Q: What does r²SCAN give for LuScMn2O6 (lutetium scandium manganese oxide) (space group P-3m1) (remark: doubtful: it includes the strain energy of another functional's geometry)?
A: The formation energy is -3.0 eV per atom.

Task: estimate the GGA-PBE result for TmNi4P2 (thulium nickel phosphide) (space group P4_2/mnm).
Answer: lattice constant a 7.043 Å and lattice constant c 3.590 Å

Q: What does r²SCAN give for TiWSi4 (space group F222)?
A: The density of states within about 0.2 eV of the Fermi level is 0.288 states/eV per atom.

Task: estimate the PET-MAD-S 1.6 (machine-learned potential) result for hexagonal chromium disilicide (uniaxial [0001] strain of -1.2%).
Answer: lowest optical phonon at the zone centre (negative if imaginary) 203.1 cm⁻¹

Q: What does PBE+D3(BJ) give for Ga2TeSe (space group P-3m1)?
A: The lattice constant a is 3.933 Å, the lattice constant c is 32.55 Å, the density is 5.269 g/cm³, the mean distance to the nearest neighbour is 2.517 Å, the shortest distance from Te to its first shell of neighbours is 2.640 Å and the longest distance from Te to its first shell of neighbours is 2.641 Å.

Task: estimate the r2SCAN+rVV10 result for HfGeTi2O8 (space group Pmm2).
Answer: volume 11 Å³ per atom

Q: What does LAK give for CoNi2Si6 (cobalt nickel silicide) (space group I4/mmm)?
A: The density of states within about 0.2 eV of the Fermi level is 0.124 states/eV per atom.

Task: estimate the r²SCAN result for niobium(IV) oxide (NbO2) (space group I4_1/a) (uniaxial [001] strain of -0.8%).
Answer: theoretical band gap 0.5 eV
In experiments on NbO2 (distorted rutile (low-temperature tetragonal), I41/a), the band gap is 0.57 eV (film, 20 nm, FTIR reflectance and transmittance).

Task: estimate the GGA-PBE result for YSc6InN8 (yttrium scandium indium nitride) (space group Pmm2) ((001) plane strained biaxially by +1.5%).
Answer: volume 12 Å³ per atom

Q: What does GGA-PBEsol give for BaSrZr2O6 (barium strontium zirconium oxide) (space group Pmm2)?
A: The energy relative to the I-42m structure is 15.85 meV/atom.

Q: What does GGA-PBEsol give for WSO6 (space group I4/mmm) (P = 7.5 GPa)?
A: The electron effective mass is 0.45 electron masses.

Task: estimate the GFN1-xTB (tight binding) result for Ge5Si6C5 (space group Cm) (at 12 GPa).
Answer: volume 14 Å³ per atom

Q: What does GGA-PBE give for Ca3AsPO8 (space group R3m)?
A: The electron effective mass is 0.51 electron masses.

Q: What does r²SCAN give for ZrNbO4 (space group P21/m) (at 6 GPa)?
A: The volume is 11 Å³ per atom.

Task: estimate the LDA result for Y2TaNbO8 (yttrium tantalum niobium oxide) (space group C2).
Answer: theoretical band gap 3.5 eV

Q: What does PET-OMat-S (machine-learned potential) give for Zr2Ag intermetallic (space group I4/mmm) (P = 1.5 GPa)?
A: The volume is 21 Å³ per atom.
As measured, Zr2Ag (I4/mmm) at ambient pressure has a volume of 21.08 Å³/atom (diffraction).